TaOs3SiB in P-62m, compare: mixture by RPBE against the same mixture -> RPBE formation energy with respect to the mixture of competing phases 48 meV/atom
ZrF4 in P21/c by DFT (r2SCAN) -> cell volume per atom 12.0 Å^3/atom; vs observed: ZrF4 (P42/m): volume = 12.04 Å³/atom (293 K, diffraction)
half-Heusler LiMgSb in F-43m by hybrid DFT (HSE06) -> calculated E_g 1.67 eV
Y4AsP2 in R-3m by DFT (r2SCAN) -> crystallographic density D_x 4.54 g/cm^3, atomisation energy per atom 5.29 eV atom⁻¹, DOS at E_F 0.32 per eV per atom